Formula	Space group	Case	Theory	Remark	Result	observed
orthorhombic Hf₂ZrVN₄	Pmm2	-	HISS	-	DOS within ~0.2 eV of EF 0.325 states/eV per atom	-
Zr4Si2CN	P-3m1	-2.25% biaxial strain in the (0001) plane	GGA-PBEsol	-	DOS within ~0.2 eV of EF 0.337 states/eV per atom; E_strained − E_unstrained 13.53 meV atom⁻¹; ⟨σ∥⟩ (tension positive) -6.428 GPa	-
tetragonal ScGaN₂	P4mm	-	SCAN	doubtful: it includes the strain energy of another functional's geometry	formation energy -1.14 eV/atom	-
Rb4HCl2Br	P2/m	-1% uniaxial strain along [100]	PET-OMAD-S (machine-learned potential)	-	E_strained − E_unstrained 0.151 meV atom⁻¹; uniaxial normal stress (compression negative) -0.141 GPa	-
ScAuF4	P4/mmm	-	MS-PBEl	-	volume per atom 13.6 Å3/atom	-
triclinic Ag₂Pd₂AuSn	P1	-	PET-OMat-S (machine-learned potential)	-	B0 113 GPa	-
orthorhombic tantalum(V) oxide	Cmmm	+3.6% shear, axes [100] and [010]	HSE	-	computed direct band gap 4.355 eV	unstrained Ta2O5 (Amm2): band gap = 4.0 eV (powder, diffuse reflectance)
tetragonal Ba₂TiS₂Se₂	I4/mmm	-	r²SCAN	doubtful: the gap is so narrow that the bands may be crossed or inverted	computed direct band gap 0.114 eV	-
Pb3Bi2Se6	R-3m	-	r²SCAN+rVV10	without LO-TO splitting	highest-frequency Γ mode without LO–TO splitting 171 1/cm	-
OsGa3	P42/mnm	at 6 GPa	GGA-PBEsol	without LO-TO splitting	highest-frequency Γ mode without LO–TO splitting 328 1/cm	-
rhombohedral Ag₃TeSe₃Br	R3m	-	GGA-PBEsol	-	formation energy -0.11 eV/atom	-
orthorhombic Fe₃CuNi₂Ge₂	Fmmm	-	r²SCAN	doubtful	volume per atom 11.9 Å3/atom	-
rhombohedral YInSe₂	R-3m	-	mTASK	-	computed direct band gap 2.545 eV	-
hexagonal La₃AuAl₃Si₂	P-62m	-	GGA-PBEsol	-	DOS within ~0.2 eV of EF 0.478 states/eV per atom; shear modulus (VRH average) 33.90 GPa; modulus of elasticity (Hill average) 89.09 GPa; C11 97.95 GPa; C12 70.80 GPa; C13 58.29 GPa	-
rhombohedral Cu₂MoBr₆	R-3	biaxial ε∥ = +1.2%, (0001) plane	r²SCAN+D3(BJ)	without LO-TO splitting	highest-frequency Γ mode without LO–TO splitting 221 1/cm	-
tetragonal gallium orthoniobate	I-4m2	-	M06-SX	-	computed band gap 3.75 eV	-